Calculated properties

α-Si3N4 (P31c) (-1% biaxial strain in the (0001) plane) was studied in DFT (PBE), where its lattice constant a equals 7.735 Å, its lattice constant c equals 5.691 Å, its density equals 3.160 g/cm³, its mean distance to the nearest neighbour equals 1.733 Å, its shortest distance from N to its first shell of neighbours equals 1.728 Å and its longest distance from N to its first shell of neighbours equals 1.756 Å. Experimentally, unstrained Si3N4 (α, P31c) has a density of 3.2 g/cm³ (300 K). Experimentally, unstrained Si3N4 (α, hexagonal, P31c) has a = 7.8 Å. PdC6 (P6/mmm) was studied in DFT (PBEsol), where its energy of formation equals 0.32 eV per atom. ordered Si0.5Sn0.5 (Fmmm) (-2.4% (010) biaxial strain) was studied in DFT (PBEsol), where its volume equals 27.5 Å³ per atom. Within DFT (PBEsol), Cd2MgSe3 (P3m1) (+4.5% uniaxial strain along [1-100]) is found to have a computed smallest direct gap of 0.793 eV. Within PET-OMat-S (machine-learned potential), Be3ZnS3Se (R3m) is found to have a lowest optical phonon at the zone centre (negative if imaginary) of 70.30 cm⁻¹. Within PET-MAD-S 1.6 (machine-learned potential), rock-salt lanthanum mononitride (Fm-3m) is found to have a shear modulus (Hill average) of 76.35 GPa, a Young's modulus (Hill average) of 193.0 GPa, an elastic constant C11 of 252.9 GPa, an elastic constant C12 of 77.69 GPa, an elastic constant C44 of 69.64 GPa and a Poisson's ratio (Hill average) of 0.264. Within HSE06@PBE, ordered Ba0.5Sr0.5Ga2Te4 (C2) (ε_[001] = +0.75%, uniaxial) is found to have a computed band gap of 0.69 eV. RuB4 (ruthenium tetraboride) (Pnnm) was studied in DFT (PBE), where its longest distance from B to its first shell of neighbours equals 2.228 Å. Within DFT (PBE), NbNiAl2 (Fm-3m) is found to have a density of states within about 0.2 eV of the Fermi level of 0.999 states/eV per atom and a mean Fermi velocity of 2.650 10⁵ m/s. Within DFT (PBE), Pb2Sn2Se3S (I4/mmm) (at 1 GPa) is found to have a volume of 28.1 Å³ per atom. ordered InP0.5As0.5 (P-4m2) (+2.25% uniaxial deformation along [001], cell otherwise fixed) was studied in GFN1-xTB (tight binding), where its lowest optical phonon at the zone centre (negative if imaginary) equals 41.34 cm⁻¹. Within PBE+U, TiO2 (titanium(IV) oxide) (P3_121) (remark: doubtful) is found to have a hole mass (harmonic mean over directions) of 1.721 m_e. Experimentally, TiO2 (anatase, I41/amd) has a hole mass of 0.8 m_e (298 K). Sr3CdNb2O9 (P-3m1) was studied in DFT (PBE), where its mean electron mass equals 0.89 electron masses. Ga2AlN3 (P3m1) (ε_[11-20] = +3%, uniaxial) was studied in DFT-LDA, where its lowest optical phonon at the zone centre (negative if imaginary) equals 121.0 cm⁻¹, its mean electronic relative permittivity equals 5.328 and its long-wavelength refractive index (mean over directions) equals 2.308. CrFePtNi (P4mm) (on the lattice of MoFePtNi) was studied in DFT (PBE), where its net moment equals 0.97 μB per atom. Within revPBE, TiSi (titanium monosilicide) (Cmmm) (ε_[001] = -2%, uniaxial) is found to have a density of states within about 0.2 eV of the Fermi level of 0.585 states/eV per atom and a mean Fermi velocity of 4.619 10⁵ m/s. Within DFT (PBEsol), La2Ni2GaAs (Imm2) is found to have a volume of 20.4 Å³ per atom. W3Mo4 (R3m) was studied in PW91, where its density of states within about 0.2 eV of the Fermi level equals 0.550 states/eV per atom. ordered GeS1.6Se0.4 (P-3m1) was studied in DFT (PBEsol), where its density of states within about 0.4 eV of the Fermi level equals 0.137 states/eV per atom. Within DFT (PBEsol), ordered Ga0.2Sc0.8N (I4/m) (remark: doubtful) is found to have a mean electron mass of 0.34 electron masses. Within r2SCAN meta-GGA, NiCuAl2 (P4mm) is found to have a volume of 12.7 Å³ per atom. CuInSn (I4mm) (at p = 2 GPa) was studied in WC (remark: doubtful), where its density of states within about 0.2 eV of the Fermi level equals 0.483 states/eV per atom and its mean Fermi velocity equals 9.448 10⁵ m/s. Within DFT (PBEsol), zinc-blende Si0.5Ge0.5 (F-43m) (biaxially strained by +1.6% in the (110) plane, cell otherwise fixed) (remark: without LO-TO splitting) is found to have a top optical phonon of 396 cm⁻¹. Experiment gives Si0.5Ge0.5 (diamond-type random alloy, Fd-3m) a highest zone-centre phonon of 490 cm⁻¹ (film, 300 K, Raman scattering). Within DFT (PBEsol), Ta6Co7 mu phase is found to have an energy of formation of -0.28 eV per atom. VNb3N4 (R-3m) (at p = 10 GPa) was studied in DFT (PBEsol), where its computed band gap equals 0.00 eV. Within DFT-LDA, Cu2ZnSnSe4 (Aem2) is found to have a volume of 22.3 Å³ per atom. In experiments on Cu2ZnSnSe4 (I-42m), the volume is 22.93 Å³/atom (diffraction). perovskite potassium trifluoronickelate was studied in DFT (PBE) (remark: not the ground state; without LO-TO splitting), where its top optical phonon equals 371 cm⁻¹. Experimentally, it has a highest zone-centre phonon of 448 cm⁻¹ (at room temperature, by infrared reflectivity). spinel NiFe2S4 was studied in DFT (PBEsol), where its energy of formation equals -0.55 eV per atom. Within PBE+D3(BJ), TaMoS4 (P-6m2) (-1% (0001) biaxial strain) is found to have a strain normal to the (0001) plane of 0.256 %. Within DFT-LDA, ordered Sn0.4Si0.6 (C2/m) (remark: doubtful: it includes the strain energy of another functional's geometry) is found to have an energy of formation of 0.11 eV per atom. Within SevenNet-l3i5 (machine-learned potential), Bi4Ti3O12 (I4/mmm) (started as Fmmm) is found to have an energy of formation of -2.06 eV per atom. Within r2SCAN+D3(BJ), W2SSe3 (Pmm2) is found to have a volume of 19.9 Å³ per atom.